Calculated properties

## trigonal S10 Sn4 Ti1 in P-3m1
HSE06 results
calculated smallest direct gap: 1.516 eV

## fergusonite LuNbO4, in the DyNbO4 lattice
SCAN+rVV10 results
calculated smallest direct gap: 4.074 eV

## C2H7N3O2 in P-1, at 2 GPa
HISS results
calculated smallest direct gap: 5.579 eV
hole mass (harmonic mean over directions): 2.700 m_e

## monoclinic Ga1 N8 Sc1 Y6 in P2/m, (001) plane strained biaxially by +3%, remaining dimensions unchanged
PBEsol results
calculated smallest direct gap: 0.271 eV

## rhombohedral Ag1 Se2 Y1 in R-3m
r2SCAN results
calculated smallest direct gap: 2.425 eV

## triclinic C17H15NO4 in P1
LDA results
calculated smallest direct gap: 2.321 eV

## triclinic C3 F6 in P-1, at 1 gigapascals
HSE06+D3(BJ) results
calculated smallest direct gap: 6.756 eV

## Sc3Al2N5 in I-4m2
B3PW91 results
calculated smallest direct gap: 3.678 eV

## C6Al2Cl10N2S4 in P-1, at 1.5 GPa
rVV10 results
calculated smallest direct gap: 0.784 eV

## monoclinic Cd1 O4 Pb1 Zn1 in P2/m, in the CdZnSnO4 lattice
BLYP+D3 results
calculated smallest direct gap: 0.231 eV

## orthorhombic Cu2 S2 Sn1 Te1 in Imm2
HSE06 results
calculated smallest direct gap: 1.026 eV

## orthorhombic Al5 Sb3 Se3 in Pmm2
HSE06 results
calculated smallest direct gap: 1.443 eV
hole mass (harmonic mean over directions): 0.282 m_e

## monoclinic Ge1 Li2 O3 in Cc
HSE06 results
calculated smallest direct gap: 5.412 eV
lab value: Ge1 Li2 O3 (Cmc21): optical gap = 6.0 eV

## Cd6MgZnS6Se2 in Fmm2, +2.4% biaxial strain in the (010) plane
HSE06 results
calculated smallest direct gap: 1.899 eV

## rhombohedral S1 Se1 Te2 Ti2 in R3m
HSE06+D3(BJ) results
calculated smallest direct gap: 1.213 eV

## alpha-Bi2SeO5 in Aem2
HSE06+D3(BJ) results
calculated smallest direct gap: 4.099 eV

## rhombohedral Cd1 O4 U1 in R-3m, (0001) plane strained biaxially by +4.5%, remaining dimensions unchanged
r2SCAN results
calculated smallest direct gap: 2.295 eV

## monoclinic Ca1 O6 Pd1 Se2 in C2/c
DD-RSH-CAM results
calculated smallest direct gap: 5.395 eV

## tetragonal Cl2 O1 in I41/amd, at 2 gigapascals
HSEsol results
calculated smallest direct gap: 2.965 eV

## tetragonal C1 Cl6 Sr6 Te1 in P4/mmm
r2SCAN0 results
remark: doubtful
calculated smallest direct gap: 0.578 eV

## CaIn2SiO6 in Cc, at 4 GPa
r2SCAN results
calculated smallest direct gap: 2.896 eV

## monoclinic Cd1 Mg1 Te6 Zn4 in Cm
r2SCAN results
calculated smallest direct gap: 1.831 eV

## monoclinic C2H6O6 in P21/c, at 3 gigapascals
r2SCAN+D3(BJ) results
calculated smallest direct gap: 4.202 eV

## Kr in Im-3m
vdW-DF3-opt1 results
calculated smallest direct gap: 7.039 eV
lab value: Kr (solid, Fm-3m): band gap = 11.7 eV (from Wannier series limit, n=2 and 3 lines, optical exciton series)

## monoclinic Cl1 Ru1 Te1 in C2/m
HSE06 results
calculated smallest direct gap: 0.791 eV

## trigonal Hg1 Mg3 Te8 Zn4 in P3m1
HSE06 results
calculated smallest direct gap: 1.450 eV
hole mass (harmonic mean over directions): 0.327 m_e

## BaSnHf2O6 in Fm-3m
LDA results
calculated smallest direct gap: 2.822 eV

## triclinic As4 O7 Se1 in P-1
LDA results
calculated smallest direct gap: 2.365 eV

## CoAsO4 in Pnc2
rev-vdW-DF2 results
calculated smallest direct gap: 0.460 eV

## monoclinic Mg3 Nb2 O8 in C2/m, -1% axial strain in the [100] direction
HSE06 results
calculated smallest direct gap: 6.075 eV
median energy of the optical transitions: 10.00 eV

## ScHfNO2 in I212121, -1% biaxial strain in the (001) plane
mBEEF results
calculated smallest direct gap: 3.337 eV

## hexagonal Be1 Li1 P1 in P63/mmc
HSE06 results
calculated smallest direct gap: 2.710 eV